DFT (r2SCAN) predicts that trigonal AuMo2N (#164) has an atomic volume of 13.3 Å³ per atom.

DFT (r2SCAN) predicts that orthorhombic Ru2BaSi2 (#70) has an atomic volume of 20.3 Å³ per atom.

DFT (r2SCAN) predicts that hexagonal Sc2CO (#187) has an atomic volume of 14.1 Å³ per atom.

r2SCAN+rVV10 predicts that Sn2Te5 (C2/m) has an atomic volume of 35.0 Å³ per atom.

DFT (r2SCAN) predicts that orthorhombic Al2Be3Sr2O8 (#31) has an atomic volume of 11.0 Å³ per atom.

DFT (r2SCAN) predicts that Ni3Si (Pm-3m) has an atomic volume of 10.4 Å³ per atom.

DFT (r2SCAN) gives monoclinic ZnMo3Si5 (#5) an atomic volume of 13.6 Å³ per atom.

DFT (r2SCAN) predicts that monoclinic GaInNa2Se4 (#10) has an atomic volume of 24.3 Å³ per atom.

DFT (r2SCAN) predicts that monoclinic Zr13N15 (#12) has an atomic volume of 13.0 Å³ per atom.

DFT (r2SCAN) predicts that CuB2O4 (Pccn) has an atomic volume of 9.0 Å³ per atom. As measured, CuB2O4 (I-42d) has a volume of 8.82 Å³/atom (diffraction).

DFT (r2SCAN) predicts that Rb2Zr9Ru12Al5Sb2 (P-4m2) has an atomic volume of 19.4 Å³ per atom.

r2SCAN+D4 predicts that tetragonal HgBiO2I (#99) has an atomic volume of 23.3 Å³ per atom.

DFT (PBEsol) gives hexagonal Sn2AuZr6 (#189) an atomic volume of 21.8 Å³ per atom.

DFT (r2SCAN) predicts that tetragonal Al9Ru16Ta7 (#123) has an atomic volume of 14.4 Å³ per atom.

DFT (r2SCAN) predicts that Sc3ZrN (R-3m) has an atomic volume of 19.1 Å³ per atom.

hybrid DFT (HSE06) predicts that tetragonal WAcN3 (#99) has an atomic volume of 13.4 Å³ per atom.

r2SCAN+rVV10 gives rhombohedral ordered GeTe0.25Se0.75 (#166) an atomic volume of 25.1 Å³ per atom.

DFT (r2SCAN) gives tetragonal Pt7Ti (#139) an atomic volume of 15.2 Å³ per atom.

DFT (r2SCAN) predicts that tetragonal Ta4RuTe4 (#124) has an atomic volume of 32.0 Å³ per atom.

DFT (r2SCAN) gives orthorhombic VSr2O4I (#57) an atomic volume of 18.4 Å³ per atom.

DFT (r2SCAN) gives tetragonal GaPt2O6 (#136) an atomic volume of 10.5 Å³ per atom.

r2SCAN+rVV10 predicts that trigonal Ca3TeSe2 (#164) has an atomic volume of 27.7 Å³ per atom.

DFT (r2SCAN) predicts that trigonal Ga2Zr9C6 (#164) has an atomic volume of 15.7 Å³ per atom.

DFT (r2SCAN) gives alpha-cristobalite SiO2 an atomic volume of 14.2 Å³ per atom. Experimentally, it has a volume of 14.27 Å³/atom (diffraction).

DFT (r2SCAN) predicts that monoclinic Zr4SrN6 (#10) has an atomic volume of 14.8 Å³ per atom.

r2SCAN+U+rVV10 gives MnInGaS4 (P3m1) an atomic volume of 21.7 Å³ per atom.

r2SCAN+rVV10 gives Sr2YS3 (P-3m1) an atomic volume of 24.6 Å³ per atom.

r2SCAN+rVV10 predicts that AgMgBeAlSe4 (I-4) has an atomic volume of 22.6 Å³ per atom.

r2SCAN+rVV10 predicts that cubic ordered YSb0.25As0.75 (#221) has an atomic volume of 25.8 Å³ per atom.

DFT (r2SCAN) predicts that Li2CaLuMgAlN4 (P21/m) has an atomic volume of 11.5 Å³ per atom.

DFT (r2SCAN) gives triclinic Zr24AsO47 (#1) an atomic volume of 11.9 Å³ per atom.

DFT (r2SCAN) predicts that tetragonal Mg14PbCaTe16 (#115) has an atomic volume of 35.2 Å³ per atom.